Computed values

| Crystal | Space group | experimental value | Theory | Remark | Result |
|---|---|---|---|---|---|
| monoclinic B<sub>2</sub>S<sub>2</sub>O<sub>9</sub> | C2, monoclinic | - | HSE06+D3 | - | volume 11 Å³ per atom |
| cubic CaCu<sub>3</sub>Sn<sub>4</sub>O<sub>12</sub> | Im-3, cubic | - | r2SCAN+U | - | density 6.62 g/cm³; energy above competing phases 21 meV/atom |
| orpiment (As<sub>2</sub>S<sub>3</sub>) | - | - | AMSET (on r2SCAN's bands) | - | mobility of electrons in the photodiode 15.5 cm²/(V s); mobility of holes in the photodiode 22.0 cm²/(V s) |
| Pd3Te4 | C2/m | - | r2SCAN meta-GGA | - | bulk modulus 78 GPa |
| chalcopyrite LiInTe<sub>2</sub> | - | band gap = 1.5 eV (tetragonal, direct) | HSE06 hybrid DFT | - | calculated least direct gap 2.30 eV |
| tetragonal In<sub>2</sub>SiO<sub>5</sub> | I4<sub>1</sub>/amd, tetragonal | - | r2SCAN meta-GGA | - | lattice thermal conductivity along a at 300 K by the Boltzmann equation in r2SCAN 12.34 W/(m K); lattice thermal conductivity along b at 300 K by the Boltzmann equation in r2SCAN 12.34 W/(m K); lattice thermal conductivity along c at 300 K by the Boltzmann equation in r2SCAN 7.73 W/(m K); free path beyond which half of the heat is carried at 300 K by the Boltzmann equation in r2SCAN 40.0 nm; mean lattice thermal conductivity with one isotope of each element at 300 K by the Boltzmann equation in r2SCAN 10.82 W/(m K); share of the heat-carrying phonons' scattering that is by four-phonon collisions at 300 K by the Boltzmann equation in r2SCAN 7.5 % |
| tetragonal La<sub>4</sub>SnBi<sub>2</sub> | I-42d, tetragonal | - | r2SCAN+rVV10 | - | net moment 0.3 μB per atom |
| CdGeP<sub>2</sub> chalcopyrite | - | - | strained cells' levels (r2SCAN, without spin-orbit coupling) | - | holes' deformation potential 1.1 eV |
| orthorhombic Sr<sub>2</sub>PrInSe<sub>5</sub> | Cmc2<sub>1</sub>, orthorhombic | - | HSE06 hybrid DFT | without spin-orbit coupling | assured complexity factor of the electrons in HSE06 1.1; assured density-of-states mass of the electrons in HSE06 0.27 mₑ; least vertical distance from the electrons' band to the next, near its edge, in HSE06, up to 5 eV 0.29 eV |
| cubic Sc<sub>2</sub>OsPd(110) surface | Fm-3m, cubic | - | r2SCAN+rVV10 | - | surface energy 2.1 J/m² |
| cubic Co<sub>2</sub>FeAl | Fm-3m, cubic | saturation magnetisation = 1.23 T (bulk); CoFe0.5Al0.5 (Pm-3m): ordered moment = 2.68 μB (film, 10 nm, for Fe, 300 K, XMCD sum rules) | r2SCAN meta-GGA | - | largest atomic moment 2.93 μB; magnetisation 1.29 T; size of the spin polarisation at Fermi level 66 %; lead of parallel spins over the best other order 176 meV per magnetic atom |
| Mo3N2 | R-3m | - | rev-vdW-DF2 | - | net moment 0.0 μB per atom |
| chalcopyrite AgAlS2 | I-42d | - | a fit to the RPA's screening (on r2SCAN's bands) | - | inverse range of the screening 1.27 Å⁻¹ |
| scheelite-type RbReO<sub>4</sub> | - | density = 4.99 g/cm³ (H0_4) | r2SCAN meta-GGA | - | density 4.93 g/cm³; energy above competing phases -182 meV/atom; cohesive energy 5.27 eV/atom |
| monoclinic V<sub>5</sub>O<sub>12</sub> | P2<sub>1</sub>/c, monoclinic | - | r2SCAN+U | - | volume 15 Å³ per atom |
| CdZn4Se5 | I-4m2 | - | Boltzmann equation in r2SCAN+rVV10 | - | share of the lattice thermal conductivity that is tunnelling between modes at 300 K by the Boltzmann equation in r2SCAN 2.09 %; ratio of the best direction's lattice thermal conductivity to the worst's at 300 K by the Boltzmann equation in r2SCAN 1.62; lattice thermal conductivity in its worst direction at 300 K by the Boltzmann equation in r2SCAN 5.03 W/(m K); mean width of the phonons, as a share of their frequency, at 300 K by the Boltzmann equation in r2SCAN 1.47 %; mean lattice thermal conductivity in r2SCAN with dispersion forces at 300 K 7.09 W/(m K) |
| hexagonal SrNi<sub>2</sub>Al<sub>9</sub> | P6/mmm, hexagonal | - | r2SCAN meta-GGA | - | density 3.55 g/cm³; energy above competing phases -4 meV/atom; cohesive energy 4.01 eV/atom; states at Fermi level 0.30 per eV per atom |
| hexagonal InAlO<sub>3</sub> | P6<sub>3</sub>/mmc, hexagonal | - | r2SCAN, without spin-orbit coupling, over all directions | - | mean electron mass 0.30 electron masses |
| tetragonal MgAl<sub>2</sub>GeN<sub>4</sub> | I-42m, tetragonal | - | Boltzmann equation in r2SCAN | - | share of the lattice thermal conductivity that is tunnelling between modes at 300 K by the Boltzmann equation in r2SCAN 0.18 %; ratio of the best direction's lattice thermal conductivity to the worst's at 300 K by the Boltzmann equation in r2SCAN 1.04; lattice thermal conductivity in its worst direction at 300 K by the Boltzmann equation in r2SCAN 90.03 W/(m K); mean width of the phonons, as a share of their frequency, at 300 K by the Boltzmann equation in r2SCAN 0.25 %; mean lattice thermal conductivity in r2SCAN at 300 K 92.4 W/(m K) |
| La7GeP5 | C2/m | - | r2SCAN+rVV10 | - | density 5.12 g/cm³; energy above competing phases 42 meV/atom; cohesive energy 5.50 eV/atom; states at Fermi level 0.22 per eV per atom |
| orthorhombic Sr<sub>7</sub>Pb<sub>3</sub>N<sub>2</sub> | Pmna, orthorhombic | - | r2SCAN meta-GGA | - | density 5.88 g/cm³; energy above competing phases -33 meV/atom; cohesive energy 3.34 eV/atom; states at Fermi level 0.39 per eV per atom |
| tetragonal PbAl<sub>2</sub>S<sub>4</sub> | I422, tetragonal | - | HSE06 hybrid DFT | - | calculated band gap 3.0 eV |
| tetragonal TaCo<sub>2</sub>Al<sub>5</sub> | I4/mmm, tetragonal | - | r2SCAN meta-GGA | - | volume 13 Å³ per atom |
| orthorhombic Au<sub>2</sub>SnTe<sub>2</sub>S | Cmc2<sub>1</sub>, orthorhombic | - | r2SCAN+rVV10 | - | energy of formation 0.0 eV per atom |